Calculated properties

In experiments on ScN (Fm-3m), the band gap is 1.2 eV (rock salt, ARPES). HSE06 hybrid DFT predicts that cubic ScN (remark: doubtful: the step to a band edge, which was taken from another method's bands, may not hold here) has a calculated bandgap of 0.88 eV.